Calculated properties

Ge [C2/m] | r2SCANh | calculated smallest direct gap 0.877 eV
Li2Ba2BiSb [Imma] | GW (G0W0 from r2SCAN) | calculated smallest direct gap 0.832 eV
triclinic HfSnSe₄ [P-1], P-1 ordering, 50% unlike pairs | rVV10 | volume 27 Å³ per atom
HfTiS2Se2 [P2/m] | r2SCAN+D3(BJ) | formation energy -1.6 eV per atom
CMn2 [P-3m1] | HSE | net magnetic moment 2.0 μB per atom
cubic rhenium trioxide [Pm-3m] | SG4 | elastic Debye temperature 594.1 K [expt.: Debye temperature = 327 K (cubic ReO3 type, calorimetric, specific heat)]
triclinic C₃₄H₃₀N₄S₂ [P-1], under 2 GPa pressure | rVV10 | volume 9 Å³ per atom [expt.: C34H30N4S2 (P-1) at ambient pressure: volume = 10.35 Å³/atom (293 K, diffraction)]
orthorhombic FePtPd₁₄ [Amm2] | HISS | calculated band gap 0.0 eV
Ni4Cu3Zn [I4/mmm], -1.6% biaxial strain in the (100) plane | r²SCAN (remark: doubtful: the average over energy may be far from the value at the Fermi level itself, and can even change the other way) | density of states within about 0.2 eV of the Fermi level 1.111 states/eV per atom
orthorhombic TaW₅Nb [Fmm2] | MACE-MPA-0 (machine-learned potential) | formation energy -0.1 eV per atom
orthorhombic La₄RuNi₃ [Pmm2] | HSEsol (remark: doubtful: it relaxed to a cell whose proportions differ from the given one's by over 8%) | calculated band gap 0.0 eV
tetragonal Ba₂Mo₂NO₅ [P4/mmm] | r2SCAN+rVV10 | calculated band gap 0.0 eV
tetragonal Fe₂WCSn [P4/mmm], (001) in-plane biaxial strain of +2% | optB86b-vdW+SOC | net magnetic moment 0.7 μB per atom
rhombohedral AgInSeTe [R3m], (0001) in-plane biaxial strain of -1.2% | WC | density of states within about 0.2 eV of the Fermi level 0.290 states/eV per atom | mean Fermi velocity 3.219 10⁵ m/s
monoclinic NbW₆ [C2/m] | GGA-PBEsol | volume 16 Å³ per atom
wurtzite AlAs [P63mc], -2% uniaxial strain along [0001] | rSCAN | hole mass (harmonic mean over directions) 0.302 m_e | energy relative to the unstrained cell 4.348 meV/atom | uniaxial stress, positive in tension -3.038 GPa
tetragonal Ir₄HgAl₃ [P4/mmm] | MACE-MPA-0 (machine-learned potential) (remark: doubtful: it relaxed to a cell whose proportions differ from the given one's by over 8%) | shear modulus (Hill average) 83.68 GPa | Young's modulus (Hill average) 225.5 GPa | elastic constant C11 349.6 GPa | elastic constant C12 173.5 GPa | elastic constant C13 219.2 GPa | elastic constant C33 293.9 GPa
In5AlN3As3 [P3m1] | DFT-LDA | calculated band gap 0.0 eV
Gd2S3-type yttrium oxide [Pnma], +1.6% equibiaxial strain in (001), other strain components zero | GGA-PBEsol | calculated band gap 2.7 eV [expt.: unstrained Y2O3 (Ia-3): band gap = 5.6 eV (approximate)]
SbTeSe4 [C2/c], +1.5% biaxial strain in the (001) plane, other dimensions held | rev-vdW-DF2 | density of states within about 0.4 eV of the Fermi level 0.396 states/eV per atom | energy relative to the unstrained cell 3.489 meV/atom | mean in-plane stress, positive in tension 1.416 GPa
cubic CsNa₂P [Fm-3m] | r²SCAN | hole mass (harmonic mean over directions) 0.374 m_e | elastic constant C11 49.60 GPa | elastic constant C12 10.91 GPa | elastic constant C44 -1.46 GPa
orthorhombic Ba₂IrPdIn₄ [Amm2] | PET-OMat-S (machine-learned potential) (remark: without LO-TO splitting) | highest zone-center phonon frequency 139 cm⁻¹
tetragonal FeCu₁₂In₃ [P4/mmm] | HSE | calculated band gap 0.0 eV
cubic NpN₂ [Fm-3m] | r²SCAN | bulk modulus 236 GPa
β-dimolybdenum nitride | vdW-DF-cx | density of states within about 0.2 eV of the Fermi level 0.707 states/eV per atom
IrCo5Al6 [Cmmm] | r²SCAN | lowest optical phonon at the zone centre (negative if imaginary) 144.0 cm⁻¹
monoclinic Ga₈N₂AsP₃Sb₂ [C2] | r²SCAN | volume 20 Å³ per atom
AgHg2GaTe4 [I-42m], -2.25% biaxial strain in the (001) plane, other dimensions held | r²SCAN | energy relative to the unstrained cell 10.30 meV/atom | mean in-plane stress, positive in tension -2.309 GPa
NbWMn4 [P-3m1], +2% biaxial strain in the (0001) plane | r2SCAN+SOC (remark: doubtful: the average over energy may be far from the value at the Fermi level itself, and can even change the other way) | density of states within about 0.4 eV of the Fermi level 1.327 states/eV per atom
tetragonal PdAl₂Br₄Cl₂ [I4/mmm], in the PdTl₂Br₄Cl₂ lattice | GGA-PBEsol | mean distance to the nearest neighbour 2.649 Å | mean distance from the Al site to its 12 nearest neighbours 3.518 Å
trigonal PdAu₃In₆ [P3m1] | r²SCAN | volume 23 Å³ per atom
rhombohedral KRhF₆ [R-3], (10-10) in-plane biaxial strain of -1% | HSE (remark: doubtful: the cells may differ in a second way, such as a distortion that only some of them made, so their differences needn't come from the stated change) | calculated band gap 1.9 eV